Calculated properties

| Formula | Space group | Case | Functional | Volume [Å3/atom] | experiment |
|---|---|---|---|---|---|
| In$_2$IClBr$_4$ | P1 | - | MACE-MPA-0+D3(BJ) (machine-learned potential) | 32 | - |
| AgPS | Pnma | - | DFT-r2SCAN | 21 | - |
| ScAlPAs | Cc | - | WC | 24 | - |
| BaLa2O4 | Cmcm | - | PET-MAD-S 1.6 (machine-learned potential) | 18 | - |
| RbTlCu$_2$I$_4$ | I222 | - | DFT-r2SCAN | 39 | - |
| Ta5W | C2/m | - | OFR2 | 17 | - |
| YScCuIn | F-43m | - | DFT-PBEsol | 21 | - |
| V2Rh3 | Immm | at 12 GPa | DFT (LDA) | 13 | - |
| ZrTe | P4/nmm | - | DFT-r2SCAN | 26 | ZrTe (P-6m2): volume 23.68 Å³/atom (diffraction) |
| ZnCd$_5$Se$_6$ | C2 | - | DFT-r2SCAN | 25 | - |
| TiTa$_4$ | R-3m | - | DFT-HSE06 | 18 | - |
| NaNCO | R-3 | at 4 GPa | DFT-PBEsol | 15 | - |